formula; space group; functional; mean atomic volume [Å3/atom]; expt.
Au4Mg3Ho; #229; vdW-DF3-opt2; 19.1; -
BiSrO2I; #107; r2SCAN+rVV10; 22.5; BiSrO2I (Cmcm): volume 22.80 Å³/atom (diffraction)